| formula | space group | system | theory | remark | volume per atom [Å³/atom] | experiment |
|---|---|---|---|---|---|---|
| RuAl2B6 | R-3m | - | DFT-PBE | - | 8.6 | - |
| LaRh2InBi | I4mm | - | MACE-MPA-0 (machine-learned potential) | - | 23.5 | - |
| TiNiAl | Amm2, orthorhombic | under uniaxial strain of +2% in the [010] direction | PET-OMat-S (machine-learned potential) | - | 14.2 | - |
| θ-Al2O3 | C2/m | +2.4% uniaxial strain along [001] | MACE-MPA-0 (machine-learned potential) | - | 9.7 | unstrained Al2O3 (C2/m): volume 9.37 Å³/atom (diffraction) |
| HFeSe2 | Pnnm | -1% biaxial strain in the (001) plane | PET-OMat-S (machine-learned potential) | - | 13.9 | - |
| V | Im-3m | +1.5% biaxial strain in the (110) plane | EAM (force field) | - | 14.1 | unstrained V (Im-3m): volume 13.72 Å³/atom (diffraction) |
| AgCuS | Cmcm, orthorhombic | - | DFT-PBEsol | - | 17.6 | volume 18.00 Å³/atom (diffraction) |
| Zn3P2 | Ia-3, cubic | under 5 GPa pressure | PET-OMAD-S (machine-learned potential) | - | 16.9 | Zn3P2 (P42/nmc) at ambient pressure: volume 18.59 Å³/atom (diffraction) |
| ordered Sn0.3Si0.7 | I-4m2, tetragonal | under uniaxial strain of +0.75% in the [001] direction | GFN1-xTB (tight binding) | - | 25.0 | - |
| In2Al2N3As | Cm | -1.2% uniaxial strain along [010] | DFT-PBEsol | - | 15.2 | - |
| GeTiSe4 | Cmmm, orthorhombic | - | BLYP | - | 25.8 | - |
| Cd2SSe | P4/mmm | - | PET-MAD-S 1.6 (machine-learned potential) | - | 21.6 | - |
| Fe3CoB4 | Pm, monoclinic | - | DFT-PBE | - | 7.9 | - |
| ordered Cs0.75Rb1.25O | R3m, rhombohedral | - | RPBE | - | 39.5 | - |
| ordered Al0.5Ga0.5N | P3m1, trigonal | biaxial ε∥ = -1%, (11-20) plane | DFT-r2SCAN | - | 10.7 | - |
| AgCd | P-6m2 | - | DFT-PBE | - | 19.6 | AgCd (Pm-3m): volume 18.46 Å³/atom (diffraction) |
| Na2KScF6 | Fm-3m, cubic | - | PET-MAD-S 1.6 (machine-learned potential) | - | 17.4 | - |
| Nb2WRuO8 | Pmmm, orthorhombic | - | MACE-MPA-0 (machine-learned potential) | doubtful: it relaxed to a cell whose proportions differ from the given one's by over 8% | 12.0 | - |
| CoAlNi | P3m1, trigonal | - | vdW-DF-cx | - | 11.6 | - |
| HfSnZr2O6S2 | Fmm2, orthorhombic | - | DFT-r2SCAN | - | 14.8 | - |
| cubic CdF2 | - | under 8 GPa pressure | DFT-PBEsol | - | 12.3 | CdF2 (Fm-3m) at ambient pressure: volume 13.03 Å³/atom (diffraction) |
| ordered Mg0.6Zn0.4Se | I4/mmm, tetragonal | - | DFT (LDA) | - | 19.3 | - |
| HfSi5N8 | I-4, tetragonal | under uniaxial strain of -1.6% in the [001] direction | DFT-PBEsol | - | 10.4 | - |
| ordered Si0.5Ge0.5 | Pmma, orthorhombic | biaxial ε∥ = -3%, (100) plane | DFT-PBEsol | - | 20.4 | - |